r2SCAN meta-GGA predicts that VCrGaC (P$\bar{3}$m1, no. 164) has a V/N of 11.4 Å³/atom.
r2SCAN meta-GGA predicts that the Ir-Bi compound IrBi2 (C2/m, #12) has a V/N of 26.5 Å³/atom.
SevenNet-0 (machine-learned potential) predicts that Mg$_2$ZrMnN$_4$ (P2/m, no. 10) has a V/N of 10.6 Å³/atom.
optB88-vdW predicts that NaPb$_2$GaO$_4$ (I$\bar{4}$2m, no. 121) has a V/N of 17.8 Å³/atom.
r2SCAN-L gives HfCu$_4$Cd (F$\bar{4}$3m, no. 216) a V/N of 14.4 Å³/atom.
r2SCAN+rVV10 predicts that IrSn$_8$ (P$\bar{6}$2m, no. 189) has a V/N of 25.3 Å³/atom.
HSE06 hybrid DFT predicts that Ag$_4$Au$_5$Zn (P2/m, no. 10) (+0.5% uniaxial strain along [100]) has a V/N of 17.3 Å³/atom.
r2SCAN+D3(BJ) gives Re1 S2 Se4 Ta2 (P3m1, #156) a V/N of 21.4 Å³/atom.
r2SCAN meta-GGA predicts that Ag$_2$InGaO$_4$ (P$\bar{3}$m1, no. 164) has a V/N of 13.4 Å³/atom.
DFT (PBEsol) predicts that CsCNS (Pbcm, no. 57) has a V/N of 25.8 Å³/atom. As measured, CsCNS (Pnma) has a volume of 26.31 Å³/atom (diffraction).
DFT (PBEsol) predicts that RbAgF$_3$ (I4/mcm, no. 140) has a V/N of 16.3 Å³/atom. As measured, RbAgF3 (I4/mcm) has a volume of 16.94 Å³/atom (diffraction).
r2SCAN meta-GGA gives Y2MnZrS6 (R3) a V/N of 23.0 Å³/atom.